fluorite-type ScH2 (Fm-3m): calculated and measured properties

Lattice constant a
- calculated, DFT (PBEsol): 4.728 Å
- calculated, r2SCAN meta-GGA: 4.771 Å
- calculated, DFT (PBE): 4.778 Å
- measured: 4.783 Å (cubic)
- measured: 4.783 Å (298 K, X-ray powder diffraction)
- measured: 4.784 Å (fluorite, 298 K)

Bulk modulus
- calculated, r2SCAN meta-GGA: 101 GPa
- calculated, PET-OMAD-S (machine-learned potential): 95.62 GPa
- calculated, PET-OMat-S (machine-learned potential): 93.71 GPa
- calculated, DFT (PBE): 96 GPa
- calculated, DFT (PBEsol): 103 GPa
- calculated, DFT-LDA: 109.1 GPa
- measured: 114 GPa

Formation energy
- calculated, PET-OMat-S (machine-learned potential): -0.686 eV/atom
- calculated, DFT-LDA: -0.878 eV/atom
- calculated, MACE-MPA-0 (machine-learned potential): -0.744 eV/atom
- calculated, DFT (PBEsol): -0.759 eV/atom
- calculated, rev-vdW-DF2: -0.728 eV/atom
- calculated, r2SCAN meta-GGA: -0.749 eV/atom
- calculated, the RPA on formation and cohesion (on PBE's orbitals): -0.68 eV/atom
- calculated, PET-OMAD-S (machine-learned potential): -0.766 eV/atom
- calculated, r2SCAN+rVV10: -0.775 eV/atom
- calculated, DFT (PBE): -0.674 eV/atom
- measured: -200 kJ/mol, or -0.691 eV/atom (formation enthalpy)

Density
- calculated, r2SCAN meta-GGA: 2.89 g/cm³
- calculated, DFT (PBE): 2.86 g/cm³
- calculated, r2SCAN+rVV10: 2.91 g/cm³
- calculated, DFT (PBEsol): 2.952 g/cm³
- measured: 2.851 g/cm³ (CaF2 type, 298 K)

Volume
- calculated, PET-OMAD-S (machine-learned potential): 8.787 Å³/atom
- calculated, r2SCAN meta-GGA: 9 Å³/atom
- calculated, DFT (PBE): 9.039 Å³/atom
- calculated, SevenNet-0 (machine-learned potential): 9.076 Å³/atom
- calculated, r2SCAN+rVV10: 8.95 Å³/atom
- calculated, SevenNet-l3i5 (machine-learned potential): 9.091 Å³/atom
- calculated, rev-vdW-DF2: 8.957 Å³/atom
- calculated, MACE-MPA-0 (machine-learned potential): 9.013 Å³/atom
- calculated, DFT (PBEsol): 8.806 Å³/atom
- calculated, PW91: 9.05 Å³/atom
- calculated, PET-OMat-S (machine-learned potential): 9.112 Å³/atom
- calculated, MS2: 9.006 Å³/atom
- calculated, WC: 8.776 Å³/atom
- calculated, DFT-LDA: 8.534 Å³/atom
- measured: 9.12 Å³/atom (diffraction)